Formula & Symmetry & System & Theory & Remark & Result & experimental value \\
\hline
Ga1 In1 N3 Sc1 & Imm2 & biaxially strained by -1.2% in the (001) plane & DFT-PBEsol & - & static dielectric constant ε$_0$ 12.3 & - \\
titanium aluminide & P-6m2 & biaxially strained by -0.8% in the (11-20) plane & PET-OMat-S (machine-learned potential) & - & strain energy 1.583 meV per atom; mean in-plane stress σ$_∥$ (positive = tensile) -1.613 GPa & - \\
Al2 Cs2 O3 S1 & R-3m & - & DFT (LDA) & - & harmonic average of the effective mass of holes over crystal directions 1.843 m_0 & - \\
Al1 La2 O6 Sc1 & I4/m & biaxially strained by +3% in the (001) plane & PW91 & - & theoretical direct gap E$_g$,dir 3.857 eV & - \\
lithium thioindate & P3m1 & - & DFT-PBE & - & electron effective mass 0.19 m_0 & - \\
scandium nitride & Fm-3m & constrained to the InN lattice & DFT-PBE & - & Poisson's ratio (Hill) 0.153; longitudinal sound velocity v$_l$ (polycrystalline) 8.219 km/s; isotropic aggregate V$_S$ 5.261 km/s; elastic Debye temperature θ$_D$ 731.0 K & unstrained ScN (Fm-3m): Debye temperature = 721 K \\
molybdenum disulfide & - & two-dimensional crystal, constrained to the MoSe$_2$ lattice & Stillinger-Weber (force field) & without LO-TO splitting & highest optical phonon frequency at Γ 502 1/cm & - \\
zinc blende gallium arsenide & - & -3% uniaxial deformation along [001] & DFT-PBE & - & V/N 23.7 Å³/atom & unstrained GaAs (F-43m): volume = 22.59 Å³/atom (diffraction) \\
Br1 N4 Si1 Y3 & P-43m & shear strain of +3% between the [110] and [001] directions & DFT-PBE & doubtful: the result may have an error that comes from the set-up or the analysis & harmonic average of the effective mass of holes over crystal directions 1.301 m_0 & - \\
hexagonal tungsten carbide & P-6m2 & - & DFT-PBE & - & electronic density of states near the Fermi level (within about 0.2 eV) 0.144 states/eV per atom; direction-averaged Drude plasma frequency 3.134 eV; unscreened plasma energy in the basal plane 3.153 eV; c-axis Drude plasma frequency 3.095 eV; ⟨ρλ⟩ (orientational average) 26.69 10⁻¹⁶ Ω m²; basal-plane ρλ 25.41 10⁻¹⁶ Ω m² & - \\
MgMnS2 & C2/m & - & DFT (LDA) & - & harmonic average of the effective mass of holes over crystal directions 0.586 m_0; max. atomic spin moment m$_s$ 4.607 μB & - \\
Al1 Hf2 K1 O6 & Fm-3m & - & DFT-PBEsol & - & electronic density of states near the Fermi level (within about 0.2 eV) 0.473 states/eV per atom & - \\
C3 N1 Ti4 & Pm-3m & +1.5% uniaxial deformation along [001] & GFN1-xTB (tight binding) & - & V/N 9.7 Å³/atom & - \\
C1 Si3 Sn4 & Pm & - & DFT-PBE & - & mass density 5.269 g/cm^3; average nearest-neighbor distance 2.310 angstrom; cell parameter a 6.681 angstrom; cell parameter along the b axis 3.196 angstrom; length of lattice vector c 8.644 angstrom; conventional-cell β 102.8 deg & - \\
lutetium chromite & R-3c & - & DFT-PBE & - & theoretical band gap 1.62 eV & - \\
Cs3HBr2 & P-6m2 & - & DFT (LDA) & without LO-TO splitting & highest optical phonon frequency at Γ 569 1/cm & - \\
Pt3PdSi4 & Pm & - & DFT-PBE & - & shortest bond length from Si to its first coordination sphere 2.432 angstrom; distance from Si to its farthest first-shell neighbor 2.882 angstrom & - \\
BN & P-6m2 & - & DFT (r2SCAN) & - & electron effective mass 0.79 m_0 & - \\
titanium monosulfide & R-3m & - & DFT-PBE & - & cell parameter a 3.446 angstrom; length of lattice vector c 26.68 angstrom; mass density 4.354 g/cm^3; average nearest-neighbor distance 2.435 angstrom; minimum pair distance r$_{min}$ around Ti sites 2.372 angstrom & a = 3.42, c = 26.5 Å (TiS (R9,9) type); TiS (P63/mmc): density = 4.57 g/cm³ (x-ray) \\
CuAu-ordered GaAs$_{0.5}$Sb$_{0.5}$ & - & - & PET-MAD-S 1.6 (machine-learned potential) & - & second-order elastic constant C$_{44}$ 45.24 GPa; Poisson's ratio (Hill) 0.241; empirical Vickers hardness estimate 5.292 GPa; longitudinal sound velocity v$_l$ (polycrystalline) 4.356 km/s; isotropic aggregate V$_S$ 2.545 km/s; elastic Debye temperature θ$_D$ 284.4 K & - \\
In1 N2 Y1 & C2/m & - & DFT-PBEsol & doubtful & harmonic average of the effective mass of holes over crystal directions 0.485 m_0 & - \\
ScBiAl2O6 & R3 & -0.8% uniaxial strain along [0001] & DFT-PBE & - & strain averaged over the two transverse directions 0.122 % & - \\
Fe2 Ni3 Pt3 & P-4m2 & biaxially strained by -3% in the (001) plane & AM05 & - & electronic density of states near the Fermi level (within about 0.2 eV) 0.859 states/eV per atom; spin polarisation in the vicinity of the Fermi level -52.38 %; max. atomic spin moment m$_s$ 3.022 μB & - \\
B2NAs & P3m1 & - & DFT (LDA) & - & VRH shear modulus G 139.1 GPa; VRH Young's modulus 339.2 GPa; second-order elastic constant C$_{11}$ 369.1 GPa; second-order elastic constant C$_{12}$ 133.4 GPa; second-order elastic constant C$_{13}$ 55.08 GPa; second-order elastic constant C$_{33}$ 604.8 GPa & - \\